{"formula": "cubic hafnium palladium platinum germanide (Hf4PdPt3Ge4)", "sg": "P-43m", "case": "on the lattice of Ti4PdPt3Ge4", "xc": "DD-r2SCANH", "computed smallest direct gap [eV]": 1.424}
{"formula": "trigonal indium aluminum nitride (InAl3N4)", "sg": "P3m1", "xc": "GW (G0W0@r2SCAN)", "computed smallest direct gap [eV]": 2.854}
{"formula": "cubic hafnium tin oxide (Hf3SnO8)", "sg": "P-43m", "case": "on the lattice of Hf3GeO8", "xc": "DD-RSH-CAM", "computed smallest direct gap [eV]": 7.008}
{"formula": "monoclinic Fe2Al3Ga intermetallic", "sg": "C2", "case": "-0.5% biaxial strain in the (001) plane", "xc": "LDA", "remark": "doubtful: the gap is so narrow that the bands may be crossed or inverted", "computed smallest direct gap [eV]": 0.634}
{"formula": "tetragonal cesium strontium hydride (Cs2SrH4)", "sg": "I4/mmm", "case": "on the lattice of Cs2CaH4", "xc": "DD-r2SCANH", "computed smallest direct gap [eV]": 5.218}
{"formula": "CaO2", "sg": "Cmcm", "case": "on the lattice of SrO2", "xc": "DD-r2SCANH", "computed smallest direct gap [eV]": 6.981}
{"formula": "Cs3RbS2", "sg": "P-4m2", "case": "at 0.5 GPa", "xc": "MS2", "computed smallest direct gap [eV]": 2.471}
{"formula": "rhombohedral calcium magnesium telluride (Ca4MgTe5)", "sg": "R-3m", "xc": "DD-r2SCANH", "computed smallest direct gap [eV]": 3.675}
{"formula": "cubic LiTiRhPb intermetallic", "sg": "F-43m", "xc": "HSE06", "computed smallest direct gap [eV]": 1.998}
{"formula": "tetragonal AgInTe2 (silver indium ditelluride)", "sg": "I-42d", "xc": "HISS+SOC", "computed smallest direct gap [eV]": 1.008, "experiment": "smallest direct gap = 1.12 eV (300 K, absorption)"}
{"formula": "Sc3Y2N5", "sg": "Immm", "xc": "HSE06", "computed smallest direct gap [eV]": 1.496}
{"formula": "cubic InBr (indium monobromide)", "sg": "Fm-3m", "xc": "HSE06", "computed smallest direct gap [eV]": 1.937, "experiment": "InBr (Cmcm): smallest direct gap = 2.33 eV (2 K, polarised reflection)"}